According to r2SCAN, γ-lithium aluminate has a volume of 10.4 Å³ per atom. Experimentally, it has a volume of 10.43 Å³/atom (345 K, diffraction).
According to HSE06, Y2Cu2O5 (Pna21, no. 33) (remark: the magnetic order is undecided) has a largest site-resolved magnetic moment of 0.71 Bohr magnetons, a saturation magnetic polarisation Js of 0.00 T and a min(E_non-FM) − EFM of 0.0 meV per magnetic atom.
According to r2SCAN+rVV10, SrCa2Sb2 (P-3m1, no. 164) has a highest hole effective mass in any crystal direction of 1.83 m_e, a separation ΔE between the top valence band and the next lower band at the hole band edge of 0.48 eV, a closest approach in energy of the top valence band to the next lower band around the VBM of 0.37 eV and a magnitude of the exchange splitting of the valence band edge of 0.00 eV.
At the HSE06 level, tuite (tricalcium phosphate) shows a computed min. direct gap of 7.48 eV.
At the r2SCAN level, Co3Ni (P63/mmc, no. 194) shows a magnetic moment of 1.51 μB per atom.
According to PBEsol+DMFT at 600 K with a fixed double counting, paramagnetic, Pd3S (Cmcm, no. 63) has an energy gap from paramagnetic DMFT of 0.0 eV, a DFT+DMFT mass enhancement factor of 1.09, a DMFT Sommerfeld coefficient per mole of formula units of 2.0 mJ/(mol K²), a highest DMFT-calculated instantaneous local moment along the quantization axis of 0.77 Bohr magnetons and a largest long-lived local moment along one axis in paramagnetic DMFT of 0.00 Bohr magnetons.
According to r2SCAN, Ti4VGe3 (I4/mcm, no. 140) has a density of 6.20 g/cm³, an energy relative to competing phases of 20 meV per atom, a cohesive energy per atom of 5.08 eV per atom and a DOS at EF of 0.54 per eV per atom.
At the HSE06 level, ilmenite NaBiO3 (R-3) shows a computed min. direct gap of 2.74 eV.
At the r2SCAN level, the (110) surface of RbAuO2 (Cmcm) shows a surface energy per unit area of 0.18 J/m^2.
At the r2SCAN level, MnCo2Ga3 (P4/mmm, no. 123) shows an enthalpy of formation of -0.17 eV per atom.
According to r2SCAN, Pr2Cu2Ag (Cmmm, no. 65) (remark: 4f moments left out) has a magnetic moment of 0.00 μB per atom.
At the r2SCAN level, Hf2Ni3Al5 (Cmc21, no. 36) shows a volume of 14.8 Å³ per atom.
According to r2SCAN, Ba3ZnSi3 (Imm2, no. 44) has a magnetic moment of 0.00 μB per atom.
At the r2SCAN level, MgZrN2 (R-3m) shows a magnetic moment of 0.00 μB per atom.
According to r2SCAN+DMFT at 600 K with a fixed double counting, paramagnetic, Ti2PbC MAX phase has an energy gap from paramagnetic DMFT of 0.0 eV, a DFT+DMFT mass enhancement factor of 1.14, a DMFT Sommerfeld coefficient per mole of formula units of 5.8 mJ/(mol K²), a highest DMFT-calculated instantaneous local moment along the quantization axis of 1.56 Bohr magnetons and a largest long-lived local moment along one axis in paramagnetic DMFT of 0.10 Bohr magnetons.
At the r2SCAN+rVV10 level, ScInSe2 (R-3m) shows a shear modulus of elasticity of 28 GPa and an elastic modulus (E) of 71 GPa.
At the r2SCAN level, Ca5Sb3O (I4/mcm, no. 140) shows a density of 3.95 g/cm³, an energy relative to competing phases of 32 meV per atom, a cohesive energy per atom of 3.98 eV per atom and a DOS at EF of 0.33 per eV per atom.
According to a photovoltaic cell's simulation (drift-diffusion, with HSE06's gap and AMSET on r2SCAN's bands), Mg2Cd3TeS4 (P21, no. 4) (light: lamp, lifetime: 1, gap: HSE06, bands: semilocal) has a light-to-electricity conversion efficiency under the lamp of 2.6 %, an open-circuit voltage (VOC) under the lamp of 1.57 V, a short-circuit responsivity under the lamp spectrum of 21 mA/W and a fill factor (FF) under the lamp of 80 %.
According to r2SCAN, Ba3Cr2WO9 (P63/mmc, no. 194) has a shear modulus of elasticity of 87 GPa and an elastic modulus (E) of 217 GPa.
According to r2SCAN+rVV10, LiAlSnS4 (I-4, no. 82) has a volume of 22.8 Å³ per atom.
At the r2SCAN+rVV10 level, InGeSe (R-3m, no. 166) shows an enthalpy of formation of -0.43 eV per atom.
According to r2SCAN+D4, tetracyanoethylene (P21/c, no. 14) has an enthalpy of formation of 0.65 eV per atom.
According to r2SCAN+rVV10, Ca2LaRuO6 (Pc, no. 7) has a direction-averaged CLTE at 300 K (full QHA with r2SCAN) of 8.4 ppm/K and a proportion of the positive part of the thermal expansion coefficient α at 300 K cancelled by phonons with Grüneisen parameter γ < 0, from the r2SCAN functional of 0.00 %.
According to HSE06, Ca3PI3 (I4132) has a computed min. direct gap of 2.97 eV.
At the r2SCAN+rVV10 level, RbLiPbO3 (Cmcm) shows a volume of 15.4 Å³ per atom.
At the r2SCAN level, the Fe5Ga3Ge2(001) surface (Cmcm, no. 63) shows a surface energy per unit area of 1.47 J/m^2.
According to r2SCAN, the YInS3(001) surface (P21/m, no. 11) has an ionization potential of 6.90 eV.
At the r2SCAN level, TaFeSi2 (Immm, no. 71) shows a volume of 12.9 Å³ per atom.
At the r2SCAN+rVV10 level, SrPdGe3 (I4mm, no. 107) shows a shear modulus of elasticity of 33 GPa and an elastic modulus (E) of 87 GPa.
According to r2SCAN, Th2C (Fd-3m) has an enthalpy of formation of -0.25 eV per atom.
According to r2SCAN+U, NaV4O8 (Cm, no. 8) has a shear modulus of elasticity of 46 GPa and an elastic modulus (E) of 120 GPa.
According to HSE06, erbium oxysulfide (P-3m1, no. 164) (remark: 4f levels left out) has a computed band-gap energy of 4.13 eV.